Simulation summary

compound, symmetry, case, theory, remark, electron affinity [eV], experiment
cubic barium chloride, #225, "(110) face, film thickness 12.9 Å", HSEsol, -, 1.20, -
In2SeS, #160, "two-dimensional structure, number of layers: 4", rev-vdW-DF2, doubtful, 4.88, -
Ge2STe, Cm, "(010) surface, 6.0 Å film", revPBE, -, 4.01, -
ZrSSe, P-3m1, "sheet, 1 layer", DFT-LDA, doubtful, 5.45, -
GeSi2N4, #11, "(010) face, film thickness 7.4 Å", DFT (r2SCAN), -, 4.78, -
SnGe, #216, "(110) face, 6.5 Å thick hydrogen-passivated film", DFT (PBE), -, 3.69, -
ZnCdMg2O4, #166, "(11-20) face, film thickness 6.1 Å", PBE+D3(BJ), -, 4.21, -
tetragonal silicon disulfide, #122, "(110) face, film thickness 11.4 Å", hybrid DFT (HSE06), -, 3.99, -
GaN (gallium nitride), -, "(11-20) face, film thickness 8.0 Å", WC, -, 4.01, GaN (P63mc): electron affinity = 4.1 eV
Na2S (sodium sulfide), #62, "(001) face, film thickness 12.5 Å", HSE06@PBE, -, 1.78, -
Ge2Sb2Te5 (GST), #8, "(010) face, film thickness 6.0 Å", DFT (PBE), -, 3.95, -
SnSb2Te4, R-3m, "sheet, 2 layers", HSE03, -, 4.34, -
Cu2O, Pn-3m, "(111) surface, 12.1 Å film", DFT-LDA, -, 4.47, "Cu2O (cuprite, Pn-3m): electron affinity = 3.2 eV"
β-tin nitride, -, "(0001) face, film thickness 5.2 Å", hybrid DFT (HSE06), -, 5.38, -
InSb (indium antimonide), -, "(10-10) surface slab, slab thickness of about 12 Å", DFT (PBEsol), -, 4.00, -
MoWO6, #6, "two-dimensional structure, number of layers: 2", DFT (PBE), doubtful, 7.09, -